With HSE06 hybrid DFT, we obtain for HfLi2TeO6 (R3) a calculated smallest direct band-gap energy E_g,dir of 5.49 eV, a calculated E_g^SOC of 5.11 eV and a calculated SOC-corrected minimum direct gap of 5.50 eV. In the lab, HfLi2TeO6 (R3) shows a band gap of 3.98 eV (powder).